With r2SCAN meta-GGA, we obtain for a neutral Zr-on-Ni antisite (site 1 of 2) in Ni2ZrSnO6 (R3) (40-atom cell) (remark: not the ground state) a calculated maximum gap around the Fermi energy of 1.990 eV and a calculated gap between the highest occupied and lowest unoccupied levels of 0.000 eV.
Calculations on O substituting for N (4-fold site) in LiCaMgSiN3 (C2/m) (1 in 12) with r2SCANh yield a calculated maximum gap around the Fermi energy of 2.304 eV, a calculated gap between the highest occupied and lowest unoccupied levels of 1.390 eV, a total magnetic moment per cell of 1 Bohr magnetons and a largest local magnetic moment (spin contribution) of 0.072 Bohr magnetons. Experiment gives LiCaMgSiN3 (C2/m) a band gap of 4.6 eV (powder, doped, UV/vis reflectance edge).